Computed values

Formula, Space group, System, Theory, Remark, Result, observed
TiSn3S7Se, #8, -, GGA-PBEsol, doubtful: it includes the strain energy of another functional's geometry, formation energy -0.63 eV per atom, -
Ca2SbCl, P3m1, "(11-20) surface, 4.6 Å film", PET-OMAD-S (machine-learned potential), -, surface energy 0.43 J/m², -
Ta2PdS6, #12, -, LDA, -, volume 18.0 Å³ per atom, volume = 19.25 Å³/atom (diffraction)
w-aluminum nitride, -, -, LDA, -, formation energy -1.79 eV per atom, formation enthalpy = -1.651 eV/atom (hexagonal)
GaI3O9, #173, -, SevenNet-l3i5 (machine-learned potential), -, volume 15.5 Å³ per atom, "volume = 14.56 Å³/atom (290 K, diffraction)"
EuGe2-type calcium disilicide, -, -, GGA-PBE, -, calculated band gap 0.00 eV, "CaSi2 (6-layer polytype, R-3m): band gap = 0 eV (metallic, no gap)"
baddeleyite-type hafnia, -, -, GGA-PBE, -, calculated band gap 4.11 eV, band gap = 5.9 eV
Ta3Nb2Si3C2, #44, -, optB88-vdW, -, density of states within about 0.4 eV of the Fermi level 0.637 states/eV per atom, -
Ti3GaAl2(0 0 1) slab, #10, 20.8 Å thick layer, MACE-MPA-0 (machine-learned potential), -, surface energy 1.58 J/m², -
AlInO3, #155, "V_In[0] defect, 40-atom supercell", r²SCAN, -, net spin moment of the cell 3 μB; largest spin moment on one atom 0.464 μB, -
CdSnAs2, R-3m, "(11-20) surface, 6.0 Å film", RPBE, doubtful: it includes the strain energy of another functional's geometry, surface energy 0.37 J/m², -
HfGeZrTiO8, #82, -, SevenNet-0+D3(BJ) (machine-learned potential), -, formation energy -3.01 eV per atom, -
SnGe3, R3m, "(11-20) surface, 8.3 Å film, hydrogen-capped", RPBE, -, ionization energy 4.41 eV, -
Ga3PAs2(10-10) slab, #186, 6.8 Å thick layer, PET-MAD-S 1.6 (machine-learned potential), -, surface energy 0.62 J/m², -
TiAl3-type TaPd3(1 0 0) slab, -, 7.9 Å thick layer, LDA, -, density of states within about 0.2 eV of the Fermi level 0.845 states/eV per atom, -
AsP, -, sheet, r²SCAN+rVV10, -, electron affinity 3.97 eV, -
Ruddlesden–Popper KLaTiO4(1 0 0) slab, -, 9.5 Å thick layer, GGA-PBEsol, -, ionization energy 4.52 eV, -
In6Se5S, Cm, "sheet, 2 layers", MACE-MPA-0+D3(BJ) (machine-learned potential), -, cleavage energy 0.29 J/m², -
PdTe2, Pa-3, "neutral Pd vacancy, 24-atom cell, Te-rich", GGA-PBEsol, doubtful, formation energy 0.16 eV, -
2H-aluminium phosphide, -, "V_Al[0] defect, supercell size: 48 atoms, chemical potential limit: P-rich", r²SCAN+D3(BJ)-ATM, -, formation energy 4.05 eV, -
WS2, -, "neutral W vacancy in a sheet, 36-atom cell", GGA-PBEsol, -, ionization energy 5.58 eV, -
AlB2-type TiB2, P6/mmm, "Sc substituting for Ti, 1 in 8", r²SCAN+D3(BJ)-ATM, -, density of states within about 0.4 eV of the Fermi level 0.121 states/eV per atom, -
C49 hafnium disilicide(1 1 0) slab, #63, 3.6 Å thick layer, PW91, -, work function 2.94 eV, HfSi2 (Cmcm): work function = 4.51 eV (298 K)
Te6O11Br2, #63, "O_i[0] defect, 38-atom supercell", PBE+D4, -, net spin moment of the cell 2 μB; largest spin moment on one atom 1.095 μB, -